Crystal	Symmetry	Case	Functional	Formation enthalpy [eV/atom]	measured
Al5Ti3O13	P-1	-	BEEF-vdW	-2.95	-
Ba6Ga10Al2O23(O2)	P1	-	r2SCAN meta-GGA	-2.51	-
CrB-type CaSi	-	-	r2SCAN meta-GGA	-0.61	formation enthalpy = -99.21 kJ/mol (powder, 298 K, Knudsen effusion mass spectrometry and microbalance)
Ba4Mo3O10	I4/mmm	-	r2SCAN+U	-2.68	-
In8Ga6AlMoF32	P2/m	-	r2SCAN meta-GGA	-2.58	-
CuInSiSe4	I-4	-	r2SCAN+rVV10	-0.53	-
ScNb2O6	P2_1/c	-	r2SCAN meta-GGA	-3.12	-
WCo	P6_3/mmc	-	r2SCAN meta-GGA	0.14	-
Ag4TiNb3O12	R3c	-	r2SCAN meta-GGA	-2.03	-
Fe2SnSe5	P-1	no spin	r2SCAN+rVV10	-0.32	-
Nd2CoO4	I4/mmm	-	HSE06 hybrid DFT	-2.85	-
Er2OS2	Pnma	-	r2SCAN meta-GGA	-2.89	-